Computed values

Pd1 Sn4 (P4/nbm, no. 125), (100) surface, 12.9 Å thin film | DFT-r2SCAN | E_vac − EF 4.31 eV
B-Ta2O5, (001) surface, 5.4 Å thin film | DFT-HSE06 | ionisation energy 8.62 eV
Fe2Co2Ni (R3m) | EAM (force field) | K0 153 GPa
Ga2S2Te (C2/m) | r2SCAN+D3(BJ) | density of states within about 0.4 eV of the Fermi energy 0.236 states/eV per atom
Au1 C4 Nb8 Sn3 (Imm2, no. 44) | DFT-HSE06 | cell volume per atom 15.4 Å³/atom
Cr1 Pd6 Pt1 (P4/mmm, no. 123), Ga_Pt, 1 out of 4 | DFT-PBEsol | substitutional energy -1.79 eV
Ca1 Cl6 Cs1 Sb1 (P312, no. 149), (11-20) surface, 3.5 Å thin film | DFT-PBEsol | surface formation energy 0.21 J/m²
Br1 Rh1 Te1, neutral Te_Br in a sheet, periodic cell with 36 atoms | DFT-HSE06 (remark: doubtful) | E_vac − EF 5.77 eV
Cu2 Ge1 Mn1 S4 (Pmn21, no. 31) | r2SCAN0 | theoretical widest DOS gap near the Fermi level EF 2.733 eV | theoretical HOMO-LUMO energy gap ΔEHL 2.733 eV | maximum spin magnetic moment on a single atom 4.495 Bohr magnetons [lab value: band gap 2.21 eV, ordered moment 4.3 μB (for Mn, neutron diffraction)]
C2 Hf3 Mo1 Si2 (P3m1, no. 156), neutral V_Hf (site 3 of 3), periodic cell with 32 atoms | DFT-PBEsol | density of states within about 0.4 eV of the Fermi energy 0.393 states/eV per atom
Mo4 Ti1 (R-3m, no. 166), Sc_Ti, 1 out of 7 | DFT-HSE06 | substitutional energy 1.07 eV
Bi1 Cu1 Sn1 Te3 (P21/m, no. 11) | PET-OMAD-S (machine-learned potential) (remark: without LO-TO splitting) | maximum zone-center phonon frequency (no LO-TO splitting) 198 cm^-1